- Lu₂MgO₄ [I4/mmm], at 4.5 GPa: HSE06@PBE calculated min. direct gap 5.508 eV
- KNaH4N2 [Pm], at 4.5 GPa: HSE06@PBE calculated min. direct gap 3.590 eV
- Cd₆S₂SeTe₃ [Cm], +2% biaxial strain in the (001) plane: LDA calculated min. direct gap 0.425 eV
- Cd₃MgS₃Se [R3m]: HSEsol calculated min. direct gap 2.372 eV
- Ag₃AsSe₃ [R3c], at 4.5 GPa: r²SCAN calculated min. direct gap 1.185 eV
- Ge3Si3N8 [P-6]: PBEsol calculated min. direct gap 3.178 eV
- GaNbO₄ (gallium orthoniobate) [C2/m]: HSE06@PBE calculated min. direct gap 5.843 eV
- ZnSiN₂ (zinc silicon nitride) [P3m1], at 3 GPa: GLLB-SC calculated min. direct gap 1.816 eV
- cristobalite-like boron orthophosphate: r²SCAN calculated min. direct gap 8.468 eV
- C₂SiZr [P6₃mc]: PBE0 calculated min. direct gap 2.287 eV
- anatase titania [I4₁/amd], -0.8% biaxial strain in the (100) plane: B3LYP calculated min. direct gap 4.147 eV; vs experimental value: unstrained TiO2 (anatase, I41/amd): smallest direct gap 3.5 eV
- AlBN₂ [R3m], +1% biaxial strain in the (0001) plane: GW (G₀W₀@PBE) calculated min. direct gap 5.535 eV
- CaCl2-type calcium dibromide [Pnnm], +1% uniaxial strain along [010]: HSE06@PBE calculated min. direct gap 5.936 eV
- Al₂NbO₁₂Pb₄Ta [I4/mmm]: PBEsol calculated min. direct gap 1.162 eV
- CdS₂SeZn₂ [P3m1], on the lattice of MgZn2S2Se: PBE calculated min. direct gap 1.476 eV
- NaNbO3 [R3m], +1.6% uniaxial strain along [0001]: PBE0 calculated min. direct gap 5.695 eV; vs experimental value: unstrained NaNbO3 (Pbcm): smallest direct gap 4.45 eV (295 K, spectroscopic ellipsometry)